* K2NaGaI4 (P2/m): HSE03 calculated minimum direct band gap 3.705 eV
* CaAgCuSi2 (I-4m2), at a pressure of 4.5 GPa: DFT-LDA DOS within ~0.2 eV of EF 0.259 states/eV per atom
* FrTl2NbSe3S (Cm): DFT (PBEsol) (remark: doubtful) electron band mass 0.67 m₀
* KYS2 (R-3m), +2% biaxial strain parallel to (11-20): r2SCAN meta-GGA volume per atom 26.7 A^3/atom [measured: unstrained KYS2 (R-3m): volume 25.54 Å³/atom (293 K, diffraction)]
* BeZnTe2 (I-42d): r2SCAN meta-GGA average lattice thermal conductivity at 300 K 15.91 W/mK, κph(300 K) perpendicular to the c axis 16.21 W/mK, c-axis phonon thermal conductivity κph at T = 300 K 15.32 W/mK, directionally averaged lattice thermal conductivity at 300 K without isotope scattering 16.96 W/mK
* CsLiTe (P-6m2): HSE12 calculated band gap Eg 3.10 eV
* CsIrTe2 (P6_3/mmc): DFT (PBEsol) (remark: doubtful) static relative permittivity 15.2
* 3C-SiC (F-43m), +3% biaxial strain in the (111) plane: DFT (PBEsol) calculated minimum direct band gap 4.157 eV [measured: unstrained SiC (cubic, F-43m): smallest direct gap 6.0 eV (300 K)]
* Pd7In (Fm-3m): PET-MAD-S 1.6 (machine-learned potential) E_f -0.25 eV per atom
* CaLi2As2 (P-3m1), same cell size and shape as CaCu2As2: WC calculated band gap Eg 0.00 eV
* BaSrCl4 (R-3m): SevenNet-l3i5 (machine-learned potential) elastic constant C44 14.02 GPa, Poisson's ratio νH in the Hill approximation 0.357, longitudinal sound velocity vl (polycrystalline) 3.676 km/s, transverse sound velocity vt of the polycrystalline aggregate 1.734 km/s, Debye temperature ΘD from the average sound velocity 183.9 K
* CdGaAlSe3Te (P1): vdW-DF3-opt2 calculated band gap Eg 1.43 eV